## tetragonal MgLa$_{2}$ZrO [P4/mmm]
PBEsol results
calculated electronic band gap: 0.0 eV

## Mn2AlGe [I4mm]
PET-OMat-S (machine-learned potential) results
bulk modulus B: 134 GPa

## tetragonal Cs$_{3}$RbN$_{6}$I$_{2}$ [P4]
PBEsol results
lowest zone-center optical phonon frequency (negative if imaginary): 41.89 cm⁻¹
ε$_{∞}$ (isotropic average): 3.061
n$_{avg}$ (long-wavelength limit, mean over directions): 1.750
double refraction (n$_{e}$ − n$_{o}$): -0.124

## zinc blende ZnTe, ε_[001] = +2.4%, uniaxial
bond-order (force field) results
atomic volume: 28 Å³/atom
experiment: unstrained ZnTe (F-43m): volume 28.08 Å³/atom (diffraction)

## hexagonal TaNiCu [P$\bar{6}$m2]
MACE-MPA-0 (machine-learned potential) results
isotropic shear modulus μ (Hill approximation): 72.73 GPa
Young's modulus (Voigt–Reuss–Hill average): 193.1 GPa
C$_{11}$: 303.5 GPa
C$_{12}$: 143.6 GPa
C$_{13}$: 115.9 GPa
C$_{33}$: 325.3 GPa

## tetragonal LaPt$_{2}$Zn$_{2}$ [P4/mmm]
PBEsol results
lowest zone-center optical phonon frequency (negative if imaginary): 73.19 cm⁻¹
basal-plane ρ$_{e}$-ph at 300 K: 15.63 uOhm cm
c-axis ρ$_{e}$-ph at 300 K: 38.17 uOhm cm
λ$_{e}$-ph: 0.485
mean free path of electrons at 300 K: 6.762 nm

## Cs2MoOF5 [I4mm]
PET-OMat-S+D3(BJ) (machine-learned potential) results
C$_{44}$: 4.43 GPa
Poisson's ratio (Voigt–Reuss–Hill average): 0.357
v$_{L}$ (polycrystal): 2.281 km/s
isotropic aggregate V$_{S}$: 1.074 km/s
Debye temperature from elastic constants: 129.0 K

## orthorhombic In$_{4}$GaPAs$_{4}$ [Imm2]
r2SCAN results
lowest zone-center optical phonon frequency (negative if imaginary): 45.37 cm⁻¹

## cubic ScCu$_{3}$ [Fm$\bar{3}$m], with the lattice vectors of ScZn$_{3}$
LDA results
average DOS within approximately ±0.2 eV of the Fermi level: 0.670 states/eV per atom
mean Fermi speed: 5.049 10⁵ m/s

## monoclinic ScCuO$_{2}$ [C2/m]
HSE06 results
median optical transition energy: 8.298 eV

## orthorhombic iron ditelluride
LDA results
average DOS within approximately ±0.2 eV of the Fermi level: 0.122 states/eV per atom

## monoclinic HfNb$_{3}$S$_{8}$ [C2/m]
rVV10 results
remark: without LO-TO splitting
highest optical phonon frequency at Γ: 358 cm⁻¹

## wurtzite boron phosphide [P6$_{3}$mc]
HSE06 results
a: 3.183 Å
lattice parameter c: 5.277 Å
density ρ: 2.997 g/cc
⟨d$_{NN}$⟩: 1.954 Å
average bond length from P to its 4 closest atoms: 1.959 Å
experiment: BP (sphalerite, F-43m): density 2.97 g/cm³ (theoretical (X-ray) density)

## orthorhombic Ca$_{2}$ZnNi$_{2}$ [Immm], (100) in-plane biaxial strain of +1.6%
HSE06 results
atomic volume: 20 Å³/atom

## monoclinic In$_{4}$Al$_{2}$NSbAs$_{4}$ [Pm], ε_[100] = +1%, uniaxial
r2SCAN results
lowest zone-center optical phonon frequency (negative if imaginary): 36.71 cm⁻¹

## rock salt cadmium sulfide [Fm$\bar{3}$m], +2% (001) biaxial strain, out-of-plane dimension fixed
GW (G0W0@HSE06) results
calculated electronic band gap: 1.3 eV
experiment: unstrained CdS (P63mc): band gap 2.42 eV

## rhombohedral In$_{3}$Te$_{4}$ [R$\bar{3}$m], +1% (0001) biaxial strain, out-of-plane dimension fixed
LDA results
average DOS within approximately ±0.2 eV of the Fermi level: 0.244 states/eV per atom
elastic strain energy: 2.032 meV/atom
mean in-plane normal stress in the tension-positive convention: 1.071 GPa

## TaCoNiCu [Pmmm]
LDA results
average DOS within approximately ±0.2 eV of the Fermi level: 1.351 states/eV per atom
mean Fermi speed: 1.860 10⁵ m/s

## orthorhombic Cr$_{2}$MoFe$_{6}$Si$_{3}$ [Immm]
optPBE-vdW results
average DOS within approximately ±0.4 eV of the Fermi level: 0.992 states/eV per atom
spin polarisation near the Fermi level: 80.06 %
max. atomic spin moment m$_{s}$: 1.603 μB

## hexagonal WHf$_{3}$Se$_{8}$ [P$\bar{6}$m2]
r²SCAN-L results
average DOS within approximately ±0.4 eV of the Fermi level: 0.228 states/eV per atom

## Tl2SBr2Cl4 [I4/mmm]
LDA results
isotropic shear modulus μ (Hill approximation): 13.22 GPa
Young's modulus (Voigt–Reuss–Hill average): 34.44 GPa
highest Γ-point phonon frequency of the simulation cell: 343.0 cm⁻¹
Poisson's ratio (Voigt–Reuss–Hill average): 0.302
v$_{L}$ (polycrystal): 2.874 km/s
isotropic aggregate V$_{S}$: 1.529 km/s

## tetragonal Ba$_{2}$MgF$_{6}$ [I4/mmm]
r2SCAN results
ε(0): 12

## trigonal KInRuH$_{6}$ [P312]
PBEsol results
remark: doubtful
hole eff. mass (directional harmonic avg.): 1.489 m₀

## tetragonal CaCo$_{2}$Si$_{2}$ [I4/mmm], ε_[110] = +1%, uniaxial
LDA results
average DOS within approximately ±0.2 eV of the Fermi level: 0.474 states/eV per atom